holmium copper oxide HoCuO$_2$ (#14) by r2SCANh (remark: 4f levels left out) -> calculated E$_{gap}$ 2.6 eV
ordered MgCd$_{0.5}$Zn$_{3.5}$TeO$_8$ (#20) by DFT-HSE06 -> calculated smallest direct gap 2.92 eV, calculated fundamental gap including spin–orbit effects 2.92 eV, D$_{calc}$ 5.84 g cm⁻³, E$_{hull}$ (compound itself excluded from the hull) 38 meV atom⁻¹
BiSbO$_3$ (#14) by DFT-HSE06 -> calculated smallest direct gap 3.37 eV, calculated fundamental gap including spin–orbit effects 3.22 eV
scandium aluminum oxide ScAlO$_3$ (#12) by DFT-HSE06 -> calculated smallest direct gap 6.37 eV
Co$_5$Li$_4$Ge$_3$O$_{16}$ (#3), neutral O vacancy defect by r2SCAN+U -> M$_{tot}$(with vacancy) − M$_{tot}$(pristine) 0.00 μB
manganese aluminum silicide MnAlSi (#129), (001) face by DFT-r2SCAN -> γ$_{surf}$ 1.7 J/m^2
tantalum sulfide TaS$_3$ (#12) by r2SCAN+rVV10 -> V/N 19 Å³ per atom; vs experiment: TaS3 (P21/m): volume 18.56 Å³/atom (diffraction)
CsCdAs (P4/nmm) by an optimally tuned hybrid with spin-orbit coupling -> calculated E$_{gap}$ 0.8 eV
magnesium zinc oxide Mg$_2$ZnO$_3$ (#139) by DFT-r2SCAN -> net magnetic moment μ 0.0 μB/atom
magnesium vanadium nitride Mg$_2$VN$_3$ (#36) by DFT-HSE06 -> calculated smallest direct gap 3.42 eV
Cs2ScTiO3N (P21/m) by r2SCAN+rVV10 -> net magnetic moment μ 0.0 μB/atom
Al$_{17}$ReWZr$_{35}$C$_{18}$ (#156) by DFT-r2SCAN -> D$_{calc}$ 5.71 g cm⁻³, E$_{hull}$ (compound itself excluded from the hull) 88 meV atom⁻¹, cohesive energy 6.43 eV per atom, total DOS at the Fermi energy 0.36 per eV per atom
LaLi$_2$BC$_2$ (#139) by DFT-r2SCAN -> net magnetic moment μ 0.0 μB/atom
titanium nitride Ti$_3$N$_2$ (#63), isolated Cu impurity by DFT-r2SCAN -> enthalpy of solution of Cu 1.89 eV, Cu dissolution enthalpy under solute-saturated conditions 1.91 eV, change in crystal volume on incorporating a single copper impurity -1.2 Å^3, heat of solution at saturation minus that from the element 0.02 eV
ScGeSe (P4/nmm) by r2SCAN+rVV10 -> formation energy -1.2 eV per atom
Ti$_5$Ge$_4$N$_3$ (#166), (01$\bar{1}$2) face by DFT-r2SCAN -> γ$_{surf}$ 1.1 J/m^2
PtAsP (#198) by DFT-HSE06 -> calculated E$_{gap}$ 1.1 eV
Bi$_2$W$_7$Nb$_4$Ta$_{10}$Na (#123) by DFT-r2SCAN -> Wulff-shape surface energy Σγ_hkl A$_{hkl}$/ΣA_hkl 0.75 J/m^2, area fraction of the dominant facet family in the Wulff shape 78 %, flatness of the Wulff construction 6.48, crystal elongation from the Wulff construction 1, Wulff shape sphericity Ψ 0.54, energy of formation for a particle 5 nanometres in size 0.123 eV per atom
Mn3Fe2Ge2Si (Cm) by DFT-r2SCAN -> shear modulus 70 GPa, modulus of elasticity 171 GPa
ordered AlSb$_{0.5}$As$_{0.5}$ (#115) by r2SCAN+rVV10 -> formation energy -0.4 eV per atom
Sc17RuTaMo2O36 (P1), (001) surface by DFT-r2SCAN (remark: may be polar) -> γ$_{surf}$ 0.9 J/m^2
Ag2UO4 (Cmce) by DFT-r2SCAN -> V/N 15 Å³ per atom
santarosaite (CuB₂O₄) by DFT-r2SCAN (remark: the magnetic order is undecided) -> maximum atomic magnetic moment μ$_{max}$ 0.70 μB, magnetic polarization J 0.13 T, FM stabilisation energy against the most favourable competing order -4 meV per magnetic atom
titanium osmium tin oxide Ti$_3$Os$_2$SnO (#227), (100) face by DFT-r2SCAN -> vacuum work function 3.5 eV